Computed values

- Mg5 S2 Te4 Zn1 [P3m1, no. 156], +1.2% equibiaxial strain in (0001): PET-MAD-S 1.6 (machine-learned potential) average volume per atom 29.3 Å3/atom
- Ga1 In1 La1 Y1 [F-43m, no. 216]: PET-OMAD-S (machine-learned potential) min. optical phonon freq. at Γ (imag. as negative) 115.3 cm^-1
- Ca3AuN [Pm-3m], +1.2% uniaxial strain along [001]: PBEsol (remark: without LO-TO splitting) highest-frequency Γ mode without LO–TO splitting 334 cm^-1
- Rh2InSn3 [Fmm2]: r2SCAN (remark: without LO-TO splitting) highest-frequency Γ mode without LO–TO splitting 225 cm^-1
- In3 Rh2 Sn1 [Fmm2, no. 42]: PBEsol transverse sound velocity v<sub>t</sub> of the polycrystalline aggregate 2.092 km/s, Debye temperature Θ<sub>D</sub> from the average sound velocity 260.1 K
- Ir3 Mo1 [P6<sub>3</sub>/mmc, no. 194], +1.5% equibiaxial strain in (0001): r²SCAN-L average volume per atom 15.0 Å3/atom; vs observed: unstrained Ir3 Mo1 (P63/mmc): volume = 14.29 Å³/atom (diffraction)
- Ca1 O4 V1 Zn1 [Imma, no. 74]: r2SCAN density 4.290 g/cm^3, average nearest-neighbor distance 1.889 Å, unit-cell parameter a 6.208 Å, unit cell dimension b 6.615 Å, lattice parameter c 8.309 Å, Ca–neighbour distance averaged over the 6 closest atoms 2.302 Å
- As1 La6 P1 Se4 [C2/m, no. 12]: WC DOS near E<sub>F</sub> (about ±0.4 eV) 0.507 states/eV per atom
- Ag2 Ir5 [I4/mmm, no. 139]: r2SCAN density 18.59 g/cm^3, average nearest-neighbor distance 2.690 Å, unit-cell parameter a 2.736 Å, lattice parameter c 28.08 Å, Ir-site bond length averaged over the 12 nearest neighbours 2.737 Å
- TiZrTaSe6 [P3m1], +1.5% biaxial strain in the (0001) plane, other dimensions held: rVV10 DOS near E<sub>F</sub> (about ±0.2 eV) 0.442 states/eV per atom, total energy per atom referenced to zero strain 4.331 meV atom⁻¹, mean in-plane stress (negative in compression) 1.845 GPa
- Mo5 W1 [C2/m, no. 12]: HSE06 (remark: without LO-TO splitting) highest-frequency Γ mode without LO–TO splitting 273 cm^-1
- Pb6 S1 Se3 Te2 [Pmm2, no. 25]: PBEsol (remark: without LO-TO splitting) highest-frequency Γ mode without LO–TO splitting 184 cm^-1
- Ca1 Mg2 Te3 [Cmcm, no. 63]: PBEsol (remark: doubtful: the cell and its end members may not have kept one structure) mixing enthalpy with respect to P63mc MgTe and P63mc CaTe 45.41 meV atom⁻¹
- Cu3 Mo3 Ru2 [P-4m2, no. 115]: WC calculated E<sub>gap</sub> 0.00 eV
- Mg1 Pd3 Sc2 [P4/mmm, no. 123], pressure: 5 GPa: r²SCAN+SOC average volume per atom 16.5 Å3/atom
- In2 Mg1 N4 Sn1 [I-42m, no. 121]: PBEsol Debye temperature Θ<sub>D</sub> from the average sound velocity 412.4 K
- Hf1 S6 Se2 Sn3 [R-3m, no. 166]: r2SCAN (remark: without LO-TO splitting) highest-frequency Γ mode without LO–TO splitting 332 cm^-1
- Ca1 Hg1 Ni4 [F-43m, no. 216]: PBEsol (remark: without LO-TO splitting) highest-frequency Γ mode without LO–TO splitting 296 cm^-1
- ordered Ta<sub>0.5</sub>Nb<sub>0.5</sub>Pd [P4mm, no. 99]: HSE06 calculated E<sub>gap</sub> 0.00 eV
- Bi1 Cs3 O9 Ta2 [P-3m1, no. 164]: PBEsol (remark: doubtful) one-third of the trace of the high-frequency dielectric tensor 8.110, static refractive index n(0) averaged over directions 2.848
- La3YCo4 [Imm2]: MACE-MPA-0 (machine-learned potential) average volume per atom 21.9 Å3/atom
- Cd2 Se1 Te2 Zn1 [P3m1, no. 156]: PET-OMAD-S (machine-learned potential) B<sub>0</sub> 45 GPa
- alpha-Ti, +0.5% equibiaxial strain in (10-10): PBEsol bulk resistivity at room temperature 49.7 μΩ·cm; vs observed: unstrained Ti (α hcp, P63/mmc): resistivity = 42 μΩ cm
- Hf1 N2 S1 Ti1 [I4mm, no. 107]: r2SCAN average volume per atom 18.3 Å3/atom